- Pb3ZnSTe3 [Amm2, No. 38]: r²SCAN (remark: doubtful) hole effective mass m_h* harmonically averaged over directions 0.640 m₀
- rhombohedral Bi2Se3, +2.4% [11-20] uniaxial strain: GFN1-xTB (tight binding) (remark: without LO-TO splitting) maximum zone-center phonon frequency (no LO-TO splitting) 205 cm-1; vs measured: unstrained Bi2Se3 (R-3m): highest zone-centre phonon 172.5 cm⁻¹ (Raman)